Calculated properties

LiMnNbO4 [P4_322, tetragonal] by PBE+U => theoretical widest gap near the Fermi level 2.780 eV, theoretical gap between filled and empty levels 2.780 eV
ordered In0.375Ga0.25Al0.375N [P3m1, trigonal], neutral aluminum-on-gallium antisite defect (site 2 of 2), cell size N_atoms = 48 by HSE06@PBE => theoretical widest gap near the Fermi level 1.476 eV, theoretical gap between filled and empty levels 1.476 eV
MgZn4O5 [R3m], neutral O vacancy (site 2 of 5), 30-atom cell by HSE06 => theoretical widest gap near the Fermi level 1.725 eV, theoretical gap between filled and empty levels 1.725 eV [observed: Mg0.2Zn0.8O (wurtzite, P63mc): band gap = 3.58 eV (film, 300 K, UV-Vis transmittance and reflectance)]
indium(I) chloride (InCl) [Cmcm, orthorhombic] by rVV10 => theoretical widest gap near the Fermi level 1.171 eV, theoretical gap between filled and empty levels 1.171 eV
ordered GaP0.5As0.5 [Pm, monoclinic], neutral interstitial copper atom, cell size N_atoms = 24 by r²SCAN => theoretical widest gap near the Fermi level 0.669 eV, theoretical gap between filled and empty levels 0.000 eV [observed: undoped GaP0.5As0.5 (alloy, F-43m): band gap = 2.0 eV (300 K)]
AlPS2Se2 [P-4, tetragonal], neutral interstitial phosphorus, cell size N_atoms = 24 by PBE0 => theoretical widest gap near the Fermi level 1.600 eV, theoretical gap between filled and empty levels 0.000 eV
ordered LiGa0.5Al0.5Te2 [I-4, tetragonal], neutral aluminum vacancy defect, cell size N_atoms = 32 by AM05 (remark: doubtful: the moment doesn't fit the electron count, so bands are partly filled on this k-mesh) => theoretical widest gap near the Fermi level 1.094 eV, theoretical gap between filled and empty levels 0.000 eV
ordered Si0.875Ge0.125 [P-43m, cubic] by HSE06 => theoretical widest gap near the Fermi level 0.993 eV, theoretical gap between filled and empty levels 0.993 eV
Ca3SnSe4 [Pmmm, orthorhombic] by HSE06@PBE => theoretical widest gap near the Fermi level 1.615 eV, theoretical gap between filled and empty levels 1.615 eV
ordered Sn0.125Si0.375Ge0.5 [I-42m, tetragonal] by r²SCAN => theoretical widest gap near the Fermi level 0.703 eV, theoretical gap between filled and empty levels 0.703 eV
Cd6S5Se [P3m1, trigonal] by PBE0 => theoretical widest gap near the Fermi level 2.523 eV, theoretical gap between filled and empty levels 2.523 eV
MgCdZnTe3 [P3m1, trigonal], neutral zinc-on-magnesium antisite defect (site 2 of 2), cell size N_atoms = 48 by PBE+D4 => theoretical widest gap near the Fermi level 0.965 eV, theoretical gap between filled and empty levels 0.965 eV
zirconium diselenide (ZrSe2), two-dimensional (2D) nanosheet by PBE => theoretical widest gap near the Fermi level 0.385 eV, theoretical gap between filled and empty levels 0.385 eV
tin nitride (Sn3N4) [I4_1/amd, tetragonal], cerium incorporated on the tin sublattice (6-fold site), 1 of 12 replaced by B3LYP => theoretical widest gap near the Fermi level 1.837 eV, theoretical gap between filled and empty levels 1.837 eV [observed: undoped Sn3N4 (γ, spinel, Fd-3m): band gap = 1.6 eV (direct, approximate)]
ordered AlP0.5As0.5 [R3m, rhombohedral], neutral arsenic vacancy defect, +4.5% equibiaxial strain in (0001) ∥ cubic {111}, supercell size: 28 atoms by PBEsol => theoretical widest gap near the Fermi level 1.151 eV, theoretical gap between filled and empty levels 0.000 eV
AlGa5Se6, neutral selenium-on-gallium antisite defect (site 3 of 3) in a sheet, cell size N_atoms = 36 by HSE06@PBE => theoretical widest gap near the Fermi level 0.928 eV, theoretical gap between filled and empty levels 0.780 eV, net spin moment of the cell 1 μB, largest spin moment on one atom 0.220 μB
SiGe5N8 [Pm] by PBEsol+D3(BJ) => theoretical widest gap near the Fermi level 2.356 eV, theoretical gap between filled and empty levels 2.356 eV
rock-salt NaBr [Fm-3m], Hg substituting for Na, 1 in 16 by PBEsol => theoretical widest gap near the Fermi level 1.983 eV, theoretical gap between filled and empty levels 0.000 eV [observed: undoped NaBr (Fm-3m): band gap = 7.1 eV]
HfGeTe4 [Cmc21], neutral Ge vacancy, 36-atom cell by HSE06 (remark: doubtful: the step to a band edge, which was taken from another method's bands, may not hold here) => theoretical widest gap near the Fermi level 0.433 eV, theoretical gap between filled and empty levels 0.000 eV [observed: undoped HfGeTe4 (Cmc21): optical gap = 0.6 eV (assuming an indirect gap, at room temperature, from a Tauc plot of absorption)]
Sr4SiIBr3 [P-43m, cubic], neutral strontium vacancy defect, cell size N_atoms = 36 by HSE03 (remark: doubtful: the step to a band edge, which was taken from another method's bands, may not hold here) => theoretical widest gap near the Fermi level 0.542 eV, theoretical gap between filled and empty levels 0.043 eV
orthorhombic germanium monosulfide [Pnma, orthorhombic], tellurium incorporated on the sulfur sublattice, 1 of 16 replaced by HSE06@PBE => theoretical widest gap near the Fermi level 1.576 eV, theoretical gap between filled and empty levels 1.576 eV [observed: undoped GeS (orthorhombic layered, Pnma): band gap = 1.69 eV (80 K, optical absorption)]
AlAsS2Se2 [P-4], Sb substituting for As, 1 in 4 by PBE+D3(BJ) => theoretical widest gap near the Fermi level 1.220 eV, theoretical gap between filled and empty levels 1.220 eV
ordered AlP0.25As0.5Sb0.25 [P-42m, tetragonal], silicon incorporated on the phosphorus sublattice, 1 of 8 replaced by PBE+D3(BJ) => theoretical widest gap near the Fermi level 0.592 eV, theoretical gap between filled and empty levels 0.000 eV
Sc2InN3 [P-3m1, trigonal] by PBEsol => theoretical widest gap near the Fermi level 0.741 eV, theoretical gap between filled and empty levels 0.741 eV
MgCd3S4 [P21/m] by PBE0@PBE => theoretical widest gap near the Fermi level 2.203 eV, theoretical gap between filled and empty levels 2.203 eV
Ga2AlAs3 [P6_3mc, hexagonal], indium incorporated on the gallium sublattice (site 2 of 2), 1 of 12 replaced by HSE06@PBE => theoretical widest gap near the Fermi level 1.411 eV, theoretical gap between filled and empty levels 1.411 eV
ordered K0.5Rb0.5H [P4/mmm, tetragonal], sodium incorporated on the potassium sublattice, 1 of 8 replaced by LAK => theoretical widest gap near the Fermi level 3.026 eV, theoretical gap between filled and empty levels 3.026 eV
rhombohedral aluminum carbide by SCAN => theoretical widest gap near the Fermi level 1.625 eV, theoretical gap between filled and empty levels 1.625 eV [observed: band gap = 2.3 eV (single crystal, optical absorption)]
indium oxybromide (InOBr) [Pmmn, orthorhombic] by LDA => theoretical widest gap near the Fermi level 1.926 eV, theoretical gap between filled and empty levels 1.926 eV
Na4MnFeCl8 [P2/m], Pb substituting for Na (7-fold site), 25% Pb by HSE06 (remark: doubtful: the moment doesn't fit the electron count, so bands are partly filled on this k-mesh) => theoretical widest gap near the Fermi level 1.156 eV, theoretical gap between filled and empty levels 0.000 eV, net spin moment of the cell 8.5 μB, largest spin moment on one atom 4.560 μB
BaBe3O4 [P-62c, hexagonal], nitrogen incorporated on the oxygen sublattice (5-fold site), 1 of 32 replaced by r²SCAN => theoretical widest gap near the Fermi level 3.426 eV, theoretical gap between filled and empty levels 0.000 eV
ordered InSe0.5S0.5 [R3m, rhombohedral], neutral selenium-on-sulfur antisite defect, cell size N_atoms = 28 by PBE+D3(BJ) => theoretical widest gap near the Fermi level 0.460 eV, theoretical gap between filled and empty levels 0.460 eV